With PBE+D3(BJ), we obtain for AsPS₃ (space group C2/m) a ΔHf of -0.2 eV per atom. Calculations on ZrPtS₄ (space group P2/m) (+1% [001] uniaxial strain) with PBE+D3(BJ) yield a lowest q = 0 optical phonon frequency ν_opt (minus sign if imaginary) of -120.7 cm⁻¹. With HSE06, we obtain for In8P7As (space group Cm) a calculated band gap of 1.3 eV. Calculations on 2H-SiGe with PET-OMat-S (machine-learned potential) yield a lowest q = 0 optical phonon frequency ν_opt (minus sign if imaginary) of 71.72 cm⁻¹. With SevenNet-0 (machine-learned potential), we obtain for Mn₄HgPb (space group P-6m2) (ε_biax = +2.4% in the (10-10) plane) a volume of 19 Å3/atom. With r²SCAN, we obtain for In₄SbP₃ (space group P-43m) (ε_biax = +3% in the (001) plane) a mass density of 4.881 g/cm^3, a nearest-neighbor distance averaged over all atoms of 2.632 Å, a shortest In nearest-neighbour distance of 2.610 Å, a d_max from In to its first coordination shell of 2.775 Å and an εzz (z normal to the (001) plane) of -3.276 %. Calculations on Tl₂MnGeTe₄ (space group I-42m) (ε_biax = +1.2% in the (001) plane) with GGA-PBEsol yield a volume of 30 Å3/atom. As measured, unstrained Tl2MnGeTe4 (I-42m) has a volume of 30.70 Å³/atom (175 K, diffraction). With SevenNet-0 (machine-learned potential), we obtain for Sn₃Ge₃Si₂ (space group P3m1) (ε_biax = +1% in the (11-20) plane) a strain energy per atom of 1.161 meV/atom and a half-trace of the in-plane stress tensor (compression negative) of 0.693 GPa. With GGA-PBE, we obtain for TiNb₂TaC₄ (space group P2/m) a mean density of states in a window of roughly ±0.2 eV centred on EF of 0.354 states/eV per atom. Calculations on Li₄Tl₂CSe (space group R-3m) with LDA (VWN) yield a mean density of states in a window of roughly ±0.2 eV centred on EF of 0.269 states/eV per atom. With GGA-PBEsol, we obtain for Li3VO4 (space group Pnma) (+3% uniaxial strain along [001]) a volume of 11 Å3/atom. As measured, unstrained Li3VO4 (Pmn21) has a volume of 10.65 Å³/atom (diffraction). Calculations on SnSi₃O₈ (space group C2/m) (ε_biax = -0.5% in the (100) plane) with HSE06@PBE yield a calculated minimum vertical band gap of 5.577 eV. With GGA-PBE, we obtain for Zr₂TiC₃ (space group P-3m1) a volume of 12 Å3/atom. With revPBE, we obtain for MgCd₃Te₄ (space group P3m1) a C33 of 48.07 GPa and a C44 of 8.45 GPa. Calculations on ScInN₂ (space group P4/mmm) (+3% [001] uniaxial strain) with GGA-PBE yield a lowest q = 0 optical phonon frequency ν_opt (minus sign if imaginary) of 69.03 cm⁻¹. With MACE-MPA-0 (machine-learned potential), we obtain for MnFe₂Pd₄Ni₅ (space group Pmm2) a lowest q = 0 optical phonon frequency ν_opt (minus sign if imaginary) of 85.75 cm⁻¹. With MS2, we obtain for Zn₄SSe₃ (space group P3m1) a calculated minimum vertical band gap of 1.747 eV. Calculations on Sn4S7Se (space group P3m1) with r²SCAN+D3(BJ) yield a ΔHf of -0.6 eV per atom. Calculations on MgZn₃O₄ (space group Pmn2₁) with SevenNet-0 (machine-learned potential) yield a ΔHf of -1.8 eV per atom. Calculations on TiSi (space group Cmmm) (ε_biax = +1% in the (010) plane) with MACE-MPA-0 (machine-learned potential) yield a volume of 14 Å3/atom. With optB86b-vdW, we obtain for Li2IrIn (space group F-43m) a ΔHf of -0.3 eV per atom. With RPBE, we obtain for Y₂CN (space group R-3m) a mean density of states in a window of roughly ±0.2 eV centred on EF of 0.696 states/eV per atom and a Fermi velocity averaged over the Fermi surface of 3.605 10⁵ m/s. With vdW-DF-cx, we obtain for NaCa₂LaTi₄O₁₂ (space group P-42m) a calculated minimum vertical band gap of 1.844 eV. With SevenNet-0 (machine-learned potential), we obtain for CdIn4As4S (space group R3m) (+1.5% biaxial strain in the (10-10) plane) a strain energy per atom of 2.528 meV/atom and a half-trace of the in-plane stress tensor (compression negative) of 0.924 GPa. With GGA-PBEsol, we obtain for LaBiTi₂O₆ (space group P4/mmm) (pressurized to 8 GPa) a lattice parameter along the a axis of 3.858 Å, a c-axis length of 7.822 Å, a mass density of 7.696 g/cm^3, a nearest-neighbor distance averaged over all atoms of 2.089 Å, a shortest Ti nearest-neighbour distance of 1.933 Å and a d_max from Ti to its first coordination shell of 1.971 Å. With GGA-PBEsol, we obtain for Pt₂Ge₃ (space group P-3m1) (at the lattice parameters of Ni₂Ge₃) a mean density of states in a window of roughly ±0.2 eV centred on EF of 0.442 states/eV per atom. With GGA-PBEsol, we obtain for a two-dimensional structure of HfS₂ (+4% uniaxial strain along the shortest lattice vector) an ionization energy of 6.3 eV. Calculations on Ag5Sb (space group R32) with GGA-PBEsol yield a mass density of 10.22 g/cm^3, a nearest-neighbor distance averaged over all atoms of 2.908 Å, a lattice parameter along the a axis of 5.120 Å, a c-axis length of 14.19 Å and a mean distance between the silver site and the 12 closest atoms of 2.936 Å. With GGA-PBEsol, we obtain for FeSi-type CoSi a volume of 11 Å3/atom. Calculations on PdPt₂NiSi₄ (space group Pm) with MACE-MPA-0 (machine-learned potential) yield a volume of 14 Å3/atom. With PET-MAD-S 1.6 (machine-learned potential), we obtain for LaAlO₃ (space group I4/mcm) (+3% [001] uniaxial strain) a strain energy per atom of 6.855 meV/atom and a tension-positive uniaxial stress of 6.623 GPa. Calculations on HfSSe (space group P-3m1) with PBE+D3(BJ) (remark: doubtful: differences from other cells or methods may come from unequal k-meshes, smearings or other settings) yield a C44 of 12.76 GPa.